First-principles data

Experimentally, unstrained AsK3 (P63/mmc) has a volume of 36.99 Å³/atom (diffraction).
Q: What does PET-OMat-S (machine-learned potential) give for AsK3 in Fm-3m (+1% biaxial strain parallel to (110))?
A: The average volume per atom is 34.9 A^3/atom.

In the lab, Ga2LiPd (Fm-3m) at ambient pressure shows a volume of 13.87 Å³/atom (diffraction).
Task: estimate the r²SCAN result for Ga2LiPd in Fm-3m (at 15 GPa).
Answer: average volume per atom 12.7 A^3/atom

In the lab, InN (P63mc) shows a volume of 15.39 Å³/atom (diffraction).
Q: What does GGA-PBEsol give for InN?
A: The average volume per atom is 15.4 A^3/atom.

Q: What does EAM (force field) give for Fe2Ni9Pt in P4/mmm (+1% biaxial strain parallel to (001))?
A: The average volume per atom is 11.2 A^3/atom.

Experimentally, Mg2Sn (Fm-3m) has a volume of 25.80 Å³/atom (diffraction).
Task: estimate the r²SCAN result for antifluorite Mg2Sn in Fm-3m.
Answer: average volume per atom 25.6 A^3/atom

Task: estimate the MACE-MPA-0 (machine-learned potential) result for ordered Mg0.25Zn0.75O in Amm2.
Answer: average volume per atom 12.9 A^3/atom

Task: estimate the GGA-PBE result for ZrTiPb2 in Pmma (+3% uniaxial strain along [100]) (remark: doubtful).
Answer: average volume per atom 23.4 A^3/atom

Q: What does r²SCAN give for TaVMoO8 in Cm (at 7.5 GPa)?
A: The average volume per atom is 12.8 A^3/atom.

Task: estimate the GGA-PBEsol result for ZrTiN in Pmn21.
Answer: average volume per atom 14.0 A^3/atom

Task: estimate the GGA-PBEsol result for GeSiW in I4mm (at 3 GPa).
Answer: average volume per atom 13.9 A^3/atom

Task: estimate the vdW-DF-C09 result for LiMo3Te6 in P-3m1.
Answer: average volume per atom 23.6 A^3/atom

In the lab, Pt (Fm-3m) shows a volume of 15.09 Å³/atom (diffraction).
Q: What does optB86b-vdW give for hexagonal close-packed Pt?
A: The average volume per atom is 15.5 A^3/atom.